hexagonal LiZrCl₃ (space group #174) by r2SCAN+D4 -> maximum local magnetic moment 0.51 μB, magnetisation μ0M 0.00 T, magnetic energy difference ΔE = E_other − EFM (lowest-energy other order) -7 meV per magnetic atom
2H-TaSe₂ by r2SCAN meta-GGA (remark: the magnetic order is undecided) -> maximum local magnetic moment 0.41 μB, magnitude of the spin polarization at the Fermi level 38 %
tetragonal NbFePt₂ (space group #123) by r2SCAN meta-GGA -> maximum local magnetic moment 3.33 μB, magnetisation μ0M 0.00 T, magnitude of the spin polarization at the Fermi level 0.0 %, magnetic energy difference ΔE = E_other − EFM (lowest-energy other order) -25.4 meV per magnetic atom
L10 FeNi by r2SCAN meta-GGA -> maximum local magnetic moment 2.95 μB, magnetisation μ0M 1.84 T, magnitude of the spin polarization at the Fermi level 55 %, magnetic energy difference ΔE = E_other − EFM (lowest-energy other order) 137 meV per magnetic atom; vs experimental value: Fe0.5Ni0.5 (alloy, Fm-3m): ordered moment 2.54 μB (single crystal, for Fe, 300 K, disordered, neutron scattering); FeNi (Fm-3m): saturation magnetisation 1.6 T (nominal composition, typical value)
hexagonal ThCo₃Ni₂ (space group #191) by r2SCAN meta-GGA -> maximum local magnetic moment 1.69 μB, magnetisation μ0M 0.00 T, magnitude of the spin polarization at the Fermi level 0.0 %, magnetic energy difference ΔE = E_other − EFM (lowest-energy other order) -22 meV per magnetic atom
cubic Ti₂NbRe (space group #216) by r2SCAN meta-GGA -> maximum local magnetic moment 1.13 μB, magnetisation μ0M 0.44 T, magnitude of the spin polarization at the Fermi level 9 %, magnetic energy difference ΔE = E_other − EFM (lowest-energy other order) 30.8 meV per magnetic atom
tetragonal Mn₂AlH (space group #119) by r2SCAN meta-GGA -> maximum local magnetic moment 2.68 μB, magnetisation μ0M 0.00 T, magnitude of the spin polarization at the Fermi level 0.0 %, magnetic energy difference ΔE = E_other − EFM (lowest-energy other order) -28 meV per magnetic atom
tetragonal YbAu₂ (space group #139) by r2SCAN meta-GGA -> maximum local magnetic moment 0.34 μB, magnetisation μ0M 0.00 T, magnitude of the spin polarization at the Fermi level 0.0 %, magnetic energy difference ΔE = E_other − EFM (lowest-energy other order) -12 meV per magnetic atom
orthorhombic Nd₂TcN₃ (space group #71) by r2SCAN+rVV10 (remark: 4f moments left out) -> maximum local magnetic moment 0.62 μB, magnetisation μ0M 0.00 T, magnitude of the spin polarization at the Fermi level 0.0 %, magnetic energy difference ΔE = E_other − EFM (lowest-energy other order) -48 meV per magnetic atom
orthorhombic Li₄Sr₃Ge₂As₂ (space group #71) by r2SCAN+rVV10 -> maximum local magnetic moment 0.11 μB, magnetisation μ0M 0.00 T, magnetic energy difference ΔE = E_other − EFM (lowest-energy other order) -29 meV per magnetic atom
monoclinic Li₄FeSb₂ (space group #8) by r2SCAN meta-GGA -> maximum local magnetic moment 3.27 μB, magnetisation μ0M 0.00 T, magnetic energy difference ΔE = E_other − EFM (lowest-energy other order) -67 meV per magnetic atom
tetragonal Sr₂Lu₃As₃ (space group #139) by r2SCAN+rVV10 -> maximum local magnetic moment 0.03 μB, magnetisation μ0M 0.03 T, magnitude of the spin polarization at the Fermi level 44 %, magnetic energy difference ΔE = E_other − EFM (lowest-energy other order) 48 meV per magnetic atom
CuCrF6 (space group R-3) by r2SCAN+U -> maximum local magnetic moment 2.18 μB, magnetisation μ0M 0.13 T, magnetic energy difference ΔE = E_other − EFM (lowest-energy other order) -181 meV per magnetic atom
trigonal RbFeCoH₆ (space group #156) by r2SCAN meta-GGA (remark: the magnetic order is undecided) -> maximum local magnetic moment 2.93 μB, magnetisation μ0M 0.00 T, magnetic energy difference ΔE = E_other − EFM (lowest-energy other order) -1 meV per magnetic atom
trigonal Be₂PtSe₃ (space group #164) by r2SCAN meta-GGA (remark: the magnetic order is undecided) -> maximum local magnetic moment 0.36 μB, magnetisation μ0M 0.04 T, magnitude of the spin polarization at the Fermi level 74 %, magnetic energy difference ΔE = E_other − EFM (lowest-energy other order) 0.0 meV per magnetic atom
triclinic Li₃FeMoO₅ (space group #2) by r2SCAN meta-GGA -> maximum local magnetic moment 3.69 μB, magnetisation μ0M 0.52 T
tetragonal K₂CoIO₆ (space group #139) by r2SCAN+rVV10 -> maximum local magnetic moment 2.76 μB, magnetisation μ0M 0.00 T
rhombohedral Li₂CdMnF₆ (space group #146) by r2SCAN+U (remark: the magnetic order is undecided) -> maximum local magnetic moment 4.24 μB, magnetisation μ0M 0.52 T, magnetic energy difference ΔE = E_other − EFM (lowest-energy other order) 0.0 meV per magnetic atom
cubic BaRh₂ (space group #227) by r2SCAN meta-GGA -> maximum local magnetic moment 0.28 μB, magnetisation μ0M 0.10 T, magnitude of the spin polarization at the Fermi level 34 %, magnetic energy difference ΔE = E_other − EFM (lowest-energy other order) 9 meV per magnetic atom
WS4 (space group Pmmm) by r2SCAN+rVV10 -> maximum local magnetic moment 0.75 μB, magnetisation μ0M 0.00 T, magnetic energy difference ΔE = E_other − EFM (lowest-energy other order) -133 meV per magnetic atom
monoclinic TiTaMo₃S₁₀ (space group #8) by r2SCAN meta-GGA -> maximum local magnetic moment 0.15 μB, magnetisation μ0M 0.01 T, magnitude of the spin polarization at the Fermi level 11 %, magnetic energy difference ΔE = E_other − EFM (lowest-energy other order) 5 meV per magnetic atom
MnFe2As (space group Fm-3m) by r2SCAN meta-GGA -> maximum local magnetic moment 3.01 μB, magnetisation μ0M 0.00 T, magnitude of the spin polarization at the Fermi level 0.0 %, magnetic energy difference ΔE = E_other − EFM (lowest-energy other order) -35.3 meV per magnetic atom
rhombohedral NiSnS₂Br₂ (space group #166) by r2SCAN+rVV10 (remark: the magnetic order is undecided) -> maximum local magnetic moment 1.53 μB, magnetisation μ0M 0.17 T, magnetic energy difference ΔE = E_other − EFM (lowest-energy other order) 0.0 meV per magnetic atom
Ba2CuN2 (space group I4/mmm) by DFT (PBE) -> maximum local magnetic moment 0.24 μB, magnetisation μ0M 0.10 T, magnitude of the spin polarization at the Fermi level 16 %, magnetic energy difference ΔE = E_other − EFM (lowest-energy other order) 2 meV per magnetic atom
hexagonal ScSe (space group #194) by r2SCAN+rVV10 -> maximum local magnetic moment 0.32 μB, magnetisation μ0M 0.00 T, magnitude of the spin polarization at the Fermi level 0.0 %, magnetic energy difference ΔE = E_other − EFM (lowest-energy other order) -15.2 meV per magnetic atom
rhombohedral ZnCrF₆ (space group #148) by r2SCAN+U -> maximum local magnetic moment 1.65 μB, magnetisation μ0M 0.24 T, magnetic energy difference ΔE = E_other − EFM (lowest-energy other order) 1 meV per magnetic atom
tetragonal LiMgTcSi (space group #129) by r2SCAN meta-GGA (remark: the magnetic order is undecided) -> maximum local magnetic moment 0.37 μB, magnetisation μ0M 0.00 T, magnitude of the spin polarization at the Fermi level 0.0 %, magnetic energy difference ΔE = E_other − EFM (lowest-energy other order) -6 meV per magnetic atom
tetragonal Tl₂FeIF₄ (space group #123) by r2SCAN meta-GGA -> maximum local magnetic moment 3.94 μB, magnetisation μ0M 0.00 T, magnetic energy difference ΔE = E_other − EFM (lowest-energy other order) -138 meV per magnetic atom
CsVI3 (space group Pm-3m) by r2SCAN+rVV10 -> maximum local magnetic moment 2.69 μB, magnetisation μ0M 0.00 T, magnetic energy difference ΔE = E_other − EFM (lowest-energy other order) -39 meV per magnetic atom; vs experimental value: CsVI3 (P63/mmc): ordered moment 1.64 μB (for V, neutron diffraction)
C15 LaRu2 (space group Fd-3m) by r2SCAN+rVV10 (remark: the magnetic order is undecided) -> maximum local magnetic moment 0.17 μB, magnetisation μ0M 0.06 T, magnitude of the spin polarization at the Fermi level 42 %, magnetic energy difference ΔE = E_other − EFM (lowest-energy other order) 1.7 meV per magnetic atom
η-Fe₂C by r2SCAN meta-GGA (remark: the magnetic order is undecided) -> maximum local magnetic moment 1.94 μB, magnetisation μ0M 1.58 T, magnitude of the spin polarization at the Fermi level 67 %, magnetic energy difference ΔE = E_other − EFM (lowest-energy other order) 3 meV per magnetic atom; vs experimental value: Fe2C (ε): saturation moment per atom 1.15 μB
rhombohedral Ni₂FeSbO₆ (space group #148) by r2SCAN+U -> maximum local magnetic moment 4.03 μB, magnetisation μ0M 0.00 T, magnetic energy difference ΔE = E_other − EFM (lowest-energy other order) -32 meV per magnetic atom